Simulation summary

* Ga2AlAs3 (space group P3m1): GLLB-SC calculated minimum direct band gap 1.197 eV
* ordered AlAs0.4Sb0.6 (space group I-4m2), (001) plane strained biaxially by +1%: HSE06 calculated minimum direct band gap 1.414 eV
* ordered Ba0.5Sr0.5AgAs (space group P-3m1): HSE06 calculated minimum direct band gap 0.518 eV
* ScCuS2 (space group R-3m): LDA calculated minimum direct band gap 1.738 eV [observed: ScCuS2 (P3m1): smallest direct gap = 2.3 eV (optical absorption)]
* ordered Ga0.75Al0.25P (space group P-43m): v2-sregTM calculated minimum direct band gap 1.718 eV
* Pb3Nb2O8 (space group R-3m): DD-RSH-CAM calculated minimum direct band gap 5.093 eV
* Cu3Al3SiSe8 (space group P-4): RS-DDH calculated minimum direct band gap 2.598 eV
* Rb2LaBiS4 (space group P2/m), at a pressure of 4 GPa: r2SCAN+rVV10+SOC calculated minimum direct band gap 2.085 eV
* BeCdZn2Se4 (space group R3m): r2SCAN+D3(BJ)-ATM calculated minimum direct band gap 1.607 eV
* CsSrH2F (space group P4/mmm), at 1 GPa: DD-r2SCANH+SOC calculated minimum direct band gap 5.357 eV
* Ba2LaTaO6 (space group R-3), +2.4% uniaxial strain along [1-100], other dimensions held: HSE06 calculated minimum direct band gap 5.158 eV, σ (uniaxial, tension positive) 4.666 GPa
* LuGeNO2 (space group Imma), cell parameters taken from LaGeNO2: optB88-vdW calculated minimum direct band gap 0.679 eV
* Cs2TlInBr4 (space group P2/m): evGW@r2SCAN calculated minimum direct band gap 5.043 eV
* AgHg2ScSe3S (space group Cm), on the lattice of AgHg2GaSe3S: HSE06 calculated minimum direct band gap 1.708 eV
* Rb2ZrCl2I4 (space group C2/m), (001) plane strained biaxially by +1.5%: HSE06 calculated minimum direct band gap 3.025 eV, E_strain 1.022 meV per atom, average in-plane stress (tensile positive) 0.265 GPa
* BaAg2SnS2Se2 (space group C2): HSE06 calculated minimum direct band gap 1.280 eV
* MgZn2O3 (space group P3m1), +3% (0001) biaxial strain, out-of-plane dimension fixed: r2SCANh calculated minimum direct band gap 2.518 eV [observed: MgZn2O3 (alloy, P63mc): band gap = 3.99 eV (film, optical transmission)]
* K3LuBr6 (space group R3): HSE06 calculated minimum direct band gap 5.782 eV
* MoBr6 (space group P-31m), at 1.5 GPa: HSE06+D3(BJ) calculated minimum direct band gap 0.560 eV
* AgInSe2 (space group R-3m), +0.75% strain applied along the [1-100] axis: HSEsol (remark: doubtful) calculated minimum direct band gap 0.635 eV [observed: unstrained AgInSe2 (chalcopyrite, I-42d): band gap = 1.22 eV (300 K, optical absorption)]
* tetragonal ZrO2, +3% strain applied along the [100] axis: PBEsol calculated minimum direct band gap 3.975 eV [observed: ZrO2 (tetragonal, P42/nmc): smallest direct gap = 5.87 eV (film, nanostructure, 5 nm layers in Al2O3 nanolaminate, Al2O3 absorption subtracted, optical transmission and reflection)]
* gamma-N: HSE06+D3 calculated minimum direct band gap 9.375 eV, total energy with respect to the Immm structure -3.48 meV per atom [observed: N2 (Pa-3): optical gap = 8.5 eV (film, 6 K, VUV absorption)]
* ZrHf2S2Se4 (space group P-3m1): optB88-vdW calculated minimum direct band gap 1.117 eV
* ordered Cd0.25Zn0.75Se0.5Te0.5 (space group R3m), +0.75% strain applied along the [11-20] axis: HSE06 calculated minimum direct band gap 0.875 eV, E_strain 0.283 meV per atom, σ (uniaxial, tension positive) 0.439 GPa